DFT results

Q: What does r2SCAN+U give for tetragonal Sr$_2$CoSi$_2$O$_7$ in P4$_2$/mnm?
A: The calculated bandgap is 3.65 eV.

Task: estimate the r2SCAN meta-GGA result for orthorhombic Y$_2$InAs in Cmcm.
Answer: calculated bandgap 0.00 eV

Q: What does HSE06 hybrid DFT give for hexagonal LiBaPO$_4$ in P6$_3$?
A: The calculated bandgap is 6.45 eV.

Task: estimate the r2SCANh result for rhombohedral Sc$_3$AlO$_6$ in R-3.
Answer: calculated bandgap 5.96 eV

Q: What does DD-r2SCANH with spin-orbit coupling give for Ba2ScSbO6 in Fm-3m?
A: The calculated bandgap is 6.44 eV.
In experiments on it, the band gap is 4.2 eV (powder, diffuse reflectance).

Q: What does HSE06 hybrid DFT give for KCd4As3 in P4/mmm?
A: The calculated bandgap is 0.48 eV.

Task: estimate the HSE06 hybrid DFT result for Li3YBi2 in P-3m1.
Answer: calculated bandgap 0.06 eV

Task: estimate the r2SCAN+rVV10 result for tetragonal UMn$_2$C in P4/nmm.
Answer: calculated bandgap 0.00 eV

Task: estimate the HSEsol result for rhombohedral CsPd$_2$Se$_2$ in R-3m.
Answer: calculated bandgap 1.49 eV

Task: estimate the r2SCAN meta-GGA result for Cu2Cr2O7Cl2 in C2/m.
Answer: calculated bandgap 0.97 eV

Q: What does HSE06 hybrid DFT give for tetragonal NaLiLu$_2$O$_4$ in I-4m2?
A: The calculated bandgap is 5.71 eV.

Q: What does r2SCAN+U give for Cs2V2HF5 in Amm2?
A: The calculated bandgap is 3.46 eV.

Task: estimate the r2SCAN meta-GGA result for tetragonal Dy$_2$RhAg in P4/mmm (remark: 4f levels left out).
Answer: calculated bandgap 0.00 eV

Q: What does HSE06 hybrid DFT give for Cs4Sn3Br12 in R-3m?
A: The calculated bandgap is 0.96 eV.

Q: What does r2SCAN+D3 give for monoclinic MgF$_2$·4H$_2$O in P2$_1$/c?
A: The calculated bandgap is 6.24 eV.

Q: What does r2SCAN meta-GGA give for Rb3SbO4 in I-42m?
A: The calculated bandgap is 3.17 eV.

Task: estimate the r2SCAN meta-GGA result for LiMgAuSn in F-43m.
Answer: calculated bandgap 0.00 eV

Q: What does DFT (PBE) give for ferroelectric alpha-K$_2$ZnBr$_4$?
A: The calculated bandgap is 3.74 eV.

Q: What does HSE06 hybrid DFT give for Lu7Ag6F27 in P-6?
A: The calculated bandgap is 4.57 eV.

Q: What does HSE06 hybrid DFT give for trigonal NeTl$_2$Ca$_3$O$_4$ in P-3m1?
A: The calculated bandgap is 2.47 eV.

Q: What does DD-r2SCANH with spin-orbit coupling give for scheelite SrWO4 in I41/a?
A: The calculated bandgap is 7.55 eV.

Q: What does r2SCAN meta-GGA give for orthorhombic Zr$_2$IBr$_2$Cl$_3$ in Amm2?
A: The calculated bandgap is 0.49 eV.

Task: estimate the HSE06 hybrid DFT result for 2H-WSe$_2$.
Answer: calculated bandgap 1.53 eV
When WSe2 (P63/mmc) is measured, the band gap is 1.2 eV (indirect).

Task: estimate the HSE06 with spin-orbit coupling result for trigonal Li$_4$Mg$_2$P$_2$Te in P3m1.
Answer: calculated bandgap 2.19 eV